First-principles data

NaBiSeTe (R3m, rhombohedral) by PET-MAD-S 1.6 (machine-learned potential) -> average volume per atom 30.0 Å3/atom
Bi2RuFeO6 (C2/m, monoclinic) by PBEsol -> average volume per atom 12.2 Å3/atom
KAg2PS4 (I-42m) by LDA -> lowest q = 0 optical phonon frequency ν_opt (minus sign if imaginary) 13.77 cm⁻¹
SnCdSe2 (P4/mmm) by PBEsol -> calculated density 6.673 g/cm³, mean nearest-neighbour distance 2.893 Å, cell parameter a 4.091 Å, cell length c 5.786 Å, average Se-site bond length (6 nearest neighbors) 2.893 Å
MoMn (Cmmm, orthorhombic), +1% strain along the [100] axis, no transverse cell relaxation by PW91 -> electronic density of states near the Fermi level (within about 0.2 eV) 0.976 states/eV per atom, average Fermi velocity 4.352 10⁵ m/s, spin polarization around the Fermi energy 37.72 %, maximum spin magnetic moment on a single atom 1.585 μB
BaAlBO3F2 (P-62c) by PBEsol -> compression modulus 77 GPa
CuCd4As3 (P-6m2) by PBE+D3 -> electronic density of states near the Fermi level (within about 0.2 eV) 0.317 states/eV per atom
hexagonal NbSi2, ε_biax = -3.6% in the (0001) plane by r2SCAN -> electronic density of states near the Fermi level (within about 0.2 eV) 0.417 states/eV per atom, strain energy 55.48 meV atom⁻¹, half-trace of the in-plane stress tensor (compression negative) -17.43 GPa
RuSi2 (Fm-3m, cubic) by PBEsol -> average volume per atom 14.9 Å3/atom
NiAs-type NiTe by rSCAN -> average volume per atom 18.2 Å3/atom [lab value: volume 18.15 Å³/atom (diffraction)]
Rb2SrBaBr6 (P2_1/c, monoclinic) by r2SCANh -> computed lowest direct bandgap 5.673 eV
AgNa7O4 (R-3m, rhombohedral) by r2SCAN -> computed E_gap 1.32 eV
BaFe2HfO6 (P4/mmm, tetragonal) by r2SCAN -> magnetic moment 0.78 μB/atom
Sr2GeCrO6 (P-3m1, trigonal) by r2SCAN+rVV10 -> computed E_gap 0.00 eV
Rb3RuF6 (I4/mmm, tetragonal) by PBE+U -> maximum spin magnetic moment on a single atom 0.828 μB
Zr3Si3N8 (P-6, hexagonal), ε_biax = +0.8% in the (0001) plane by PET-MAD-S 1.6 (machine-learned potential) -> strain energy 1.277 meV atom⁻¹, half-trace of the in-plane stress tensor (compression negative) 1.969 GPa
low quartz (SiO2) by PBE -> formation energy -2.79 eV per atom [lab value: formation enthalpy -910.6 kJ/mol (298.15 K, CODATA key value)]
ordered Sn0.5Ge0.5Te (R-3m, rhombohedral) by HSE06 -> computed lowest direct bandgap 0.368 eV
SrAl2SnO6 (P4/mmm) by rigid-ion Morse (force field) -> lowest q = 0 optical phonon frequency ν_opt (minus sign if imaginary) -139.7 cm⁻¹
MoSeTe (P-6m2), +2.25% uniaxial strain along [1-100], other dimensions held by GW (G₀W₀@PBE) -> computed E_gap 0.83 eV
Ru5Pt3 (P-6m2, hexagonal), +2.4% biaxial strain in (0001), no Poisson relaxation by PBEsol+SOC -> electronic density of states near the Fermi level (within about 0.2 eV) 1.182 states/eV per atom
RuVO4 (P2_1/c, monoclinic), ε_biax = +1% in the (001) plane by PET-OMAD-S (machine-learned potential) -> strain energy 2.603 meV atom⁻¹, half-trace of the in-plane stress tensor (compression negative) 4.649 GPa
TaAl5C4Si2 (P-3m1, trigonal) by LDA -> calculated density 4.903 g/cm³, mean nearest-neighbour distance 2.160 Å, cell parameter a 3.034 Å, cell length c 17.84 Å, Al-site bond distance averaged over the first neighbor shell 2.057 Å
MoReSe4 (P-6m2, hexagonal) by r2SCAN+rVV10 -> electronic density of states near the Fermi level (within about 0.2 eV) 0.538 states/eV per atom